Simulation summary

With HSE06+D3(BJ), we obtain for NbPt2SSe5 (space group P3m1) (at 1 GPa) a computed band gap Eg of 0.0 eV.
Calculations on C20H20F6O4PS12 (space group P-1, #2) (under 3 GPa pressure) with HSE06+D3(BJ) yield a computed band gap Eg of 0.0 eV.
Calculations on IrSnTe4 (space group C2/m, #12) (P2/m ordered phase, 0% dissimilar pairs) with HISS yield a computed band gap Eg of 0.0 eV.
Calculations on Al3Pt2 (space group P-3m1, #164) with HSE03 yield a computed band gap Eg of 0.0 eV.
Calculations on AlLa2O6Y (space group R-3, #148) with HSE06 yield a computed band gap Eg of 6.2 eV.
Calculations on AuGa12PtSr2 (space group I4/mmm, #139) (+2% equibiaxial strain in (100)) with HSE06 yield a computed band gap Eg of 0.0 eV.
Calculations on CIN (space group Pmmn, #59) (under 1.5 GPa pressure) with HSE06+D3 yield a computed band gap Eg of 4.9 eV.
Calculations on AlH6Lu (space group R-3m, #166) with HSE06 yield a computed band gap Eg of 3.0 eV.
Calculations on PbSe2 (space group Fm-3m, #225) with r2SCAN yield a computed band gap Eg of 0.0 eV.
With HSE06, we obtain for Au5AgSb (space group P4/mmm) (-3% biaxial strain in the (100) plane) a computed band gap Eg of 0.0 eV.
Calculations on As2O8Sr3 (space group R-3m, #166) with r2SCAN yield a computed band gap Eg of 4.9 eV.
Calculations on SrTaNO2 (space group Ima2) (-3% biaxial strain in the (001) plane) with vdW-DF2 yield a computed band gap Eg of 1.0 eV. Experiment gives unstrained SrTaNO2 (alloy, I4/mcm) a band gap of 2.16 eV (diffuse reflectance).
Calculations on Al5As3InP3 (space group P3m1, #156) (under 6 GPa pressure) with r²SCAN50 yield a computed band gap Eg of 3.2 eV.
Calculations on PtS2Se2Ti (space group P-3m1, #164) with B3LYP yield a computed band gap Eg of 0.7 eV.
With HSE12s, we obtain for Pt2Cu3Al5 (space group P4/mmm) a computed band gap Eg of 0.0 eV.
Calculations on C10H22MgN4O16P4 (space group P-1) (at 2 GPa) with HSE06+D3(BJ) yield a computed band gap Eg of 5.7 eV.
Calculations on Ca2F2Se (space group P-3m1, #164) with TASK yield a computed band gap Eg of 4.8 eV.
Calculations on W (-1.5% strain along [110], no Poisson relaxation) with HSE06 yield a computed band gap Eg of 0.0 eV. Experimentally, unstrained W (Im-3m) has a band gap of 0 eV (a metal, no gap).
Calculations on KOTl (space group C2/m, #12) (uniaxial [010] strain of -3.6%) with mBJ yield a computed band gap Eg of 2.1 eV.
With vdW-DF-cx, we obtain for AuMn5 (space group P-62m, #189) a computed band gap Eg of 0.0 eV.
Calculations on SeTeZr (space group I2_12_12_1, #24) (uniaxial [010] strain of +1%) with HSE06 yield a computed band gap Eg of 1.8 eV.
Calculations on BaLiSe3Y (space group P2_1/m, #11) with HSE06 yield a computed band gap Eg of 2.3 eV.
With GLLB-SC, we obtain for Al2Cu4In2S6SeTe (space group P1, #1) (under 2 GPa pressure) a computed band gap Eg of 2.0 eV.
With HSE06+D3(BJ), we obtain for Pt3Se10SnZr (space group P3m1, #156) (-0.8% equibiaxial strain in (0001)) a computed band gap Eg of 0.0 eV.
Calculations on Co6PdPt (space group P4/mmm, #123) with PBEsol+DMFT yield a computed band gap Eg of 0.0 eV.
Calculations on Co4Ga3Al (space group R-3m) (at 1.5 GPa) with HSEsol yield a computed band gap Eg of 0.0 eV.
Calculations on Pt5SbSc (space group P4/mmm, #123) (under 4.5 GPa pressure) with optB88-vdW yield a computed band gap Eg of 0.0 eV.
Calculations on Ba2UMnS6 (space group Fm-3m) (+1% uniaxial strain along [110]) with HSE06 yield a computed band gap Eg of 1.3 eV.
Calculations on Bi2CaZn2 (space group P-3m1, #164) with HSE12s yield a computed band gap Eg of 0.0 eV.
With HSE06, we obtain for As2Sc3Se (space group C2/m, #12) (C2/m ordering) a computed band gap Eg of 0.0 eV.
With HSE06+D3, we obtain for F (space group I-43m, #217) a computed band gap Eg of 6.1 eV.
With TPSSh, we obtain for Nb2Rh2AlSb (space group I-42d) a computed band gap Eg of 0.7 eV.